First-principles data

Crystal	Space group	experimental value	Functional	Result
TlCuSb₂S₄	Cmcm	-	DFT (r2SCAN)	Vzz(Tl) 6.34 ×10²¹ V/m²; Tl quadrupolar asymmetry parameter ηQ 0.44; Vzz(Cu) -4.98 ×10²¹ V/m²; Cu quadrupolar asymmetry parameter ηQ 0.61; absolute value of the nuclear quadrupole coupling constant of copper 26.5 MHz; highest pure quadrupole resonance frequency of copper 14.1 MHz
YPt₈Ag₃	R3m	-	DFT (r2SCAN)	Vzz(Y) -0.09 ×10²¹ V/m²; Y quadrupolar asymmetry parameter ηQ 0.00
Y₂MgSnO₆	R3	-	DFT (r2SCAN)	Vzz(Mg) 0.45 ×10²¹ V/m²; Mg quadrupolar asymmetry parameter ηQ 0.00; absolute value of the nuclear quadrupole coupling constant of magnesium 2.18 MHz; highest pure quadrupole resonance frequency of magnesium 0.653 MHz; Vzz(Sn) 1.71 ×10²¹ V/m²; Sn quadrupolar asymmetry parameter ηQ 0.00
V₃MnFe	C2/m	-	DFT (r2SCAN)	Vzz(Mn) 0.18 ×10²¹ V/m²; Mn quadrupolar asymmetry parameter ηQ 0.52; absolute value of the nuclear quadrupole coupling constant of manganese 1.45 MHz; highest pure quadrupole resonance frequency of manganese 0.415 MHz; Vzz(Fe) -0.94 ×10²¹ V/m²; Fe quadrupolar asymmetry parameter ηQ 0.17
La₆In₂ON	Fm-3m	-	r2SCAN+rVV10	Vzz(N) 0.00 ×10²¹ V/m²
Cr₅N₆	P6₃/mcm	-	DFT (r2SCAN)	Vzz(N) -1.13 ×10²¹ V/m²; N quadrupolar asymmetry parameter ηQ 0.13; absolute value of the nuclear quadrupole coupling constant of nitrogen 0.558 MHz; highest pure quadrupole resonance frequency of nitrogen 0.437 MHz
Ag(XeF₂)₂(PF₆)	I4/mcm	-	r2SCAN+rVV10	Vzz(Ag) 1.98 ×10²¹ V/m²; Ag quadrupolar asymmetry parameter ηQ 0.02; Vzz(P) -0.011 ×10²¹ V/m²; P quadrupolar asymmetry parameter ηQ 0.00; Vzz(Xe) 236 ×10²¹ V/m²; Xe quadrupolar asymmetry parameter ηQ 0.00
hexagonal La2O3	P-3m1	quadrupole coupling 59 MHz (for La, for ¹³⁹La, by nuclear magnetic resonance, on a powder)	DFT (r2SCAN)	Vzz(La) 11.7 ×10²¹ V/m²; La quadrupolar asymmetry parameter ηQ 0.00; absolute value of the nuclear quadrupole coupling constant of lanthanum 58.3 MHz; highest pure quadrupole resonance frequency of lanthanum 12.5 MHz
Sr₂Ag₃AuGa₄	P-4m2	-	DFT (r2SCAN)	Vzz(Sr) 0.82 ×10²¹ V/m²; Sr quadrupolar asymmetry parameter ηQ 0.27; absolute value of the nuclear quadrupole coupling constant of strontium 6.07 MHz; highest pure quadrupole resonance frequency of strontium 1.01 MHz
RbAuP	Cmce	-	r2SCAN+rVV10	Vzz(Rb) -2.62 ×10²¹ V/m²; Rb quadrupolar asymmetry parameter ηQ 0.87; absolute value of the nuclear quadrupole coupling constant of rubidium 8.44 MHz; highest pure quadrupole resonance frequency of rubidium 4.73 MHz; Vzz(P) 7.28 ×10²¹ V/m²; P quadrupolar asymmetry parameter ηQ 0.48
Rb3AlO3	C2/m	-	DFT (r2SCAN)	Vzz(Al) 2.97 ×10²¹ V/m²; Al quadrupolar asymmetry parameter ηQ 0.15; absolute value of the nuclear quadrupole coupling constant of aluminum 10.5 MHz; highest pure quadrupole resonance frequency of aluminum 3.14 MHz
BaThI₆	Cc	-	r2SCAN+rVV10	Vzz(Ba) 4.70 ×10²¹ V/m²; Ba quadrupolar asymmetry parameter ηQ 0.65; absolute value of the nuclear quadrupole coupling constant of barium 26.8 MHz; highest pure quadrupole resonance frequency of barium 14.3 MHz; Vzz(Th) 7.82 ×10²¹ V/m²; Th quadrupolar asymmetry parameter ηQ 0.78
SrBeAsF	P4/nmm	-	DFT (r2SCAN)	Vzz(F) 1.70 ×10²¹ V/m²; F quadrupolar asymmetry parameter ηQ 0.00
Y₅Si₂Sb₂	Cmce	-	r2SCAN+rVV10	Vzz(Si) 2.73 ×10²¹ V/m²; Si quadrupolar asymmetry parameter ηQ 0.10; Vzz(Sb) -3.12 ×10²¹ V/m²; Sb quadrupolar asymmetry parameter ηQ 0.85; absolute value of the nuclear quadrupole coupling constant of antimony 41.0 MHz; highest pure quadrupole resonance frequency of antimony 11.1 MHz
Zn(NO₃)₂	R3	-	r2SCAN+rVV10	Vzz(Zn) -2.44 ×10²¹ V/m²; Zn quadrupolar asymmetry parameter ηQ 0.00; absolute value of the nuclear quadrupole coupling constant of zinc 7.20 MHz; highest pure quadrupole resonance frequency of zinc 2.16 MHz
Pt2CuAu	R-3m	-	DFT (r2SCAN)	Vzz(Cu) -2.55 ×10²¹ V/m²; Cu quadrupolar asymmetry parameter ηQ 0.00; absolute value of the nuclear quadrupole coupling constant of copper 13.6 MHz; highest pure quadrupole resonance frequency of copper 6.79 MHz